Computed values

NbGe (P2₁3), dilute P impurity by r2SCAN -> enthalpy of solution of P -1.20 eV, solution energy of P referenced to its chemical potential at saturation 0.59 eV, misfit volume of P -3.8 Å3
BaZnIn (Pnma), (101) surface by r2SCAN -> surface energy σ 0.42 J/m^2
Sc₁₆Cu₃₂Ga₁₅Ge (Im3̄m) by r2SCAN -> shear modulus μ 40 GPa, modulus of elasticity in tension 107 GPa
CaBi2O4 (C2/m) by r2SCAN+rVV10 -> ρ 7.39 g/cm3, ΔE vs. competing phases 28 meV/atom, cohesive energy 4.54 eV/atom
SmTaO₄ (P2/c) by r2SCAN -> heat of formation -3.54 eV/atom
Cu3Au-type HfIr₃ by r2SCAN -> ρ 20.52 g/cm3, ΔE vs. competing phases -140 meV/atom, cohesive energy 7.80 eV/atom, density of states at the Fermi energy 0.65 per eV per atom
Sm₃Ga₄ (Immm) by r2SCAN -> ρ 7.27 g/cm3, ΔE vs. competing phases -2 meV/atom, density of states at the Fermi energy 0.48 per eV per atom
Zn₂GeSiN₄ (P2₁), start: r²SCAN by G₀W₀@r2SCAN -> G0W0-corrected r2SCAN minimum direct band gap 4.41 eV, offset of the smallest direct gap above the band gap in G0W0 starting from r2SCAN 0.00 eV
PbFCl-type LaSeF (P4/nmm) by HSE06 -> computed direct gap E_g^dir 1.99 eV [lab value: band gap = 2.3 eV (powder, diffuse reflectance)]
CuMg₂AlTe₄ (I4̄2m) by r2SCAN+rVV10 -> magnetization M 0.00 Bohr magnetons per atom
Al₇C₃N₃ (P6₃mc), neutral vacancy on the Al sublattice (VAl) by r2SCAN -> vacancy-induced change in total magnetic moment 0.00 μ_B
delafossite AgInO2 (R-3m) by HSE06 -> computed direct gap E_g^dir 2.54 eV, computed energy gap including spin-orbit interaction 1.62 eV, ρ 7.14 g/cm3, ΔE vs. competing phases -30 meV/atom [lab value: smallest direct gap = 3.0 eV (3-layer polytype, powder, diffuse reflectance), band gap = 1.92 eV (α, delafossite)]
Ti₃SnC₂ MAX phase, (0001) surface by r2SCAN+rVV10 -> surface energy σ 2.07 J/m^2
1T-TiSeS by r2SCAN+D4 -> K_0 36 GPa
CsCrO₃Cl (Pnma) by r2SCAN+rVV10 -> atomic volume 20.6 Å³ per atom
ErNiSi₃ (Cmmm), (131) surface by r2SCAN -> E_ad (intact CH₄, r2SCAN) -0.22 eV
KYGeS₄ (P2₁) by HSE06 -> computed direct gap E_g^dir 3.56 eV, computed energy gap including spin-orbit interaction 3.51 eV [lab value: band gap = 3.15 eV]
HfZr3N2 (P-3m1), rich: N by PBEsol -> γ (most stable face and termination, N-rich limit) 1.80 J/m^2, N-rich-limit work function ϕ of the energetically favoured termination of the easiest-to-form face 3.84 eV
SrSc₄Si₅O₁₇ (P2₁/m) by r2SCAN -> atomic volume 11.8 Å³ per atom
K2Cd6Sn3 (P-62m) by r2SCAN+rVV10 -> shear modulus μ 15 GPa, modulus of elasticity in tension 39 GPa
Ba2DySbO6 (Fm-3m) by r2SCAN, without spin-orbit coupling, over all directions -> average electron effective mass 0.41 m0
YTa(PO₄)₂(SeO₄) (Cc) by r2SCAN -> K_0 72 GPa
Y₂CoSn₆ (Cmmm), (010) surface, spin polarisation off by r2SCAN -> surface energy σ 0.89 J/m^2
KBaPrWO₆ (F4̄3m) by HSE06 (remark: 4f levels left out) -> computed direct gap E_g^dir 3.90 eV, computed energy gap including spin-orbit interaction 3.83 eV
B2 ScCo, (100) surface, spin polarisation off by r2SCAN -> WF 3.75 eV
Zn₃BeS₄ (I4̄2m), (102) surface by r2SCAN (remark: on (102), next to S and Zn) -> energy barrier for dissociating gaseous H₂ on the surface (r²SCAN) 1.069 eV, dissociation barrier of adsorbed H₂ (r2SCAN) 1.14 eV, transition-state (TS) energy for H₂ splitting at the r2SCAN level 1.07 eV, r2SCAN energy of H₂ fragments coadsorbed on neighboring sites 0.84 eV
HfMoSi (Pnma) by r2SCAN -> surface energy for the energetically favored orientation and termination 2.51 J/m^2
CuPt₅S₈ (F4̄3m), (111) surface by r2SCAN -> surface energy σ 0.64 J/m^2
Cu8Ga7SiO16 (C2/m) by r2SCANh -> heat of formation -1.54 eV/atom
γ-CuBr (F-43m) by HSE06 -> magnetization M 0.00 Bohr magnetons per atom
LiGaO2 (Pna21), (100) surface by r2SCAN -> ionisation energy I at the semilocal level 7.08 eV, electron affinity χ from a semilocal functional 3.10 eV
CoRu₃ (P6̄m2) by r2SCAN -> max. atomic moment 1.82 μ_B, spontaneous magnetization 0.37 T, magnitude of the spin polarisation P at the Fermi energy 15 %, magnetic energy difference ΔE = E_other − E_FM (lowest-energy other order) 22 meV per magnetic atom